First-principles data

Q: What does DFT (r2SCAN) give for Nb<sub>7</sub>Si [I4/mmm, no. 139]?
A: The optical reflectivity at a wavelength of 589 nm is 63.07 %, the refractive index at a wavelength of 589 nm is 2.637, the imaginary part of the refractive index at 589 nm is 3.916, the refractive index at a wavelength of 193 nm is 1.159 and the imaginary part of the refractive index at 193 nm is 2.942.

Q: What does DFT-PBEsol give for Pb4N2HCl [R-3m]?
A: The mean atomic volume is 19.3 Å³/atom.

Q: What does r2SCAN-L give for V<sub>15</sub>Ta [Cmmm, no. 65]?
A: The computed bandgap is 0.00 eV.

Task: estimate the HLE17 result for Mg<sub>7</sub>Bi<sub>2</sub> [P-31m, no. 162] (constrained to the In<sub>7</sub>Bi<sub>2</sub> lattice) (remark: doubtful).
Answer: N(E) within ~0.2 eV of E<sub>F</sub> 0.648 states/eV per atom

Q: What does DFT-PBEsol give for Nb<sub>4</sub>Sn<sub>3</sub> [I4/mmm, no. 139]?
A: The N(E) within ~0.2 eV of E<sub>F</sub> is 0.644 states/eV per atom.

Task: estimate the MACE-MPA-0 (machine-learned potential) result for Sc<sub>3</sub>Ru<sub>2</sub>Ga [P4/mmm, no. 123] ((001) in-plane biaxial strain of -1%).
Answer: mean atomic volume 17.1 Å³/atom

Task: estimate the MN12-SX result for disodium hexachloropalladate [R-3, no. 148].
Answer: computed min. direct gap 2.971 eV

Task: estimate the hybrid DFT (HSE06) result for NiCo<sub>6</sub>Ag [P4/mmm, no. 123] (at 3 GPa) (remark: doubtful: the cell isn't fully relaxed).
Answer: N(E) within ~0.2 eV of E<sub>F</sub> 0.290 states/eV per atom, spin polarisation near the Fermi level -37.18 % and highest spin magnetic moment among all atomic sites 2.137 μ_B

Task: estimate the PBEsol+D3 result for Ga<sub>2</sub>AlPAs<sub>2</sub> [P3m1, no. 156] (remark: doubtful: it includes the strain energy of another functional's geometry).
Answer: heat of formation -0.38 eV atom⁻¹

Task: estimate the hybrid DFT (HSE06) result for Ag<sub>4</sub>In<sub>3</sub>Sb [Cmmm, no. 65].
Answer: computed bandgap 0.00 eV

Q: What does r2SCAN-L give for Sc<sub>4</sub>SnAsTe<sub>2</sub> [P2/m, no. 10] (remark: doubtful: it includes the strain energy of another functional's geometry)?
A: The heat of formation is -1.18 eV atom⁻¹.

Q: What does vdW-DF-cx give for LaPt<sub>4</sub>Si [Cmmm, no. 65]?
A: The computed bandgap is 0.00 eV.

Q: What does MS1 give for Al<sub>5</sub>NAs<sub>2</sub>Sb<sub>2</sub> [R3m, no. 160]?
A: The computed bandgap is 0.00 eV.

Q: What does mBEEF give for BeCN<sub>2</sub> [I-42d, no. 122] ((001) in-plane biaxial strain of +0.75%)?
A: The electron effective mass is 0.92 m₀.

Q: What does DFT-PBEsol give for Sc<sub>3</sub>CrN [Pm-3m, no. 221] (remark: not the ground state)?
A: The mean atomic volume is 16.9 Å³/atom.

Q: What does DFT (r2SCAN) give for α-Sr<sub>2</sub>VO<sub>4</sub> [I4/mmm, no. 139] ((001) in-plane biaxial strain of -1.5%)?
A: The lattice strain Δd/d<sub>0</sub> of the (001) planes is 1.144 %.

Task: estimate the DFT (LDA) result for H<sub>6</sub>SeSBr<sub>2</sub> [R3m, no. 160].
Answer: computed min. direct gap 4.163 eV

Q: What does DFT (r2SCAN) give for ordered Hf<sub>0.5</sub>Ti<sub>1.5</sub>P [I4mm, no. 107]?
A: The unit-cell parameter a is 3.622 Å, the length of lattice vector c is 14.07 Å, the crystallographic density D<sub>x</sub> is 6.907 g/cm³ and the average distance from each atom to its closest neighbor is 2.597 Å.

Q: What does DFT (LDA) give for MnSeTe [P3m1, no. 156] (remark: doubtful)?
A: The mean atomic volume is 20.2 Å³/atom.

Task: estimate the DFT (r2SCAN) result for NaSnSb [P63mc].
Answer: unit-cell parameter a 4.314 Å, length of lattice vector c 11.84 Å, crystallographic density D<sub>x</sub> 4.586 g/cm³ and average distance from each atom to its closest neighbor 3.030 Å

Task: estimate the HSE03 result for Zr2Nb3CrN6 [P3m1] (spins alternating (10-10) planes).
Answer: magnetic moment per atom 0.00 μB/atom

Q: What does MN15-L give for HfPt2S6 [P-31m] (remark: doubtful)?
A: The electron effective mass is 1.02 m₀.

Task: estimate the hybrid DFT (HSE06) result for Cd<sub>7</sub>HgSeTe<sub>7</sub> [R3m, no. 160] (remark: doubtful: it includes the strain energy of another functional's geometry).
Answer: heat of formation -0.56 eV atom⁻¹

Task: estimate the TM result for RhCu<sub>5</sub> [P4/mmm, no. 123] (remark: doubtful: it includes the strain energy of another functional's geometry).
Answer: energy relative to the C2/m phase 20.18 meV/atom

Q: What does CHGNet 0.3.0 (machine-learned potential) give for W<sub>2</sub>Mo [Cmcm, no. 63] ((001) in-plane biaxial strain of +0.8%)?
A: The mean atomic volume is 16.2 Å³/atom.

Q: What does hybrid DFT (HSE06) give for NbRu<sub>2</sub>Al<sub>3</sub> [P4/mmm, no. 123]?
A: The N(E) within ~0.2 eV of E<sub>F</sub> is 0.328 states/eV per atom.

Q: What does DFT (LDA) give for ScMnGa [P4/nmm]?
A: The N(E) within ~0.2 eV of E<sub>F</sub> is 0.978 states/eV per atom, the spin polarisation near the Fermi level is 18.36 %, the arithmetic mean of the Voigt and Reuss shear moduli is 31.03 GPa, the modulus of elasticity (Hill average) is 84.21 GPa, the elastic modulus C<sub>11</sub> is 99.12 GPa and the elastic modulus C<sub>12</sub> is 91.98 GPa.

Task: estimate the DFT (r2SCAN) result for YLu<sub>2</sub>Sc<sub>3</sub>Pd<sub>6</sub> [Immm, no. 71].
Answer: unit-cell parameter a 4.772 Å, b-axis lattice constant 6.736 Å, length of lattice vector c 14.32 Å, crystallographic density D<sub>x</sub> 8.745 g/cm³, average distance from each atom to its closest neighbor 2.886 Å and minimum first-shell distance around Y 2.948 Å

Q: What does DFT (r2SCAN) give for ordered Cd<sub>0.75</sub>Hg<sub>0.25</sub>S [R3m, no. 160] ((11-20) in-plane biaxial strain of +1%)?
A: The median ħω of optical transitions is 5.496 eV, the strain energy E<sub>s</sub> is 1.210 meV/atom and the mean in-plane stress (negative in compression) is 0.866 GPa.

Task: estimate the DFT-PBEsol result for URu3B2 [P6/mmm].
Answer: unit-cell parameter a 5.445 Å, length of lattice vector c 2.940 Å, crystallographic density D<sub>x</sub> 12.38 g/cm³ and average distance from each atom to its closest neighbor 2.284 Å
Experiment gives it a = 5.476, c = 2.96 Å (diffraction).

Task: estimate the HSE12s result for HfNi<sub>2</sub>Al<sub>5</sub> [I4/mmm, no. 139] ((001) in-plane biaxial strain of -1.5%).
Answer: N(E) within ~0.2 eV of E<sub>F</sub> 0.214 states/eV per atom

Task: estimate the WC result for A-lanthanum(III) oxide (+1% uniaxial deformation along [11-20]).
Answer: computed bandgap 3.74 eV
In experiments on unstrained La2O3 (P-3m1), the band gap is 6.0 eV (indirect, approximate).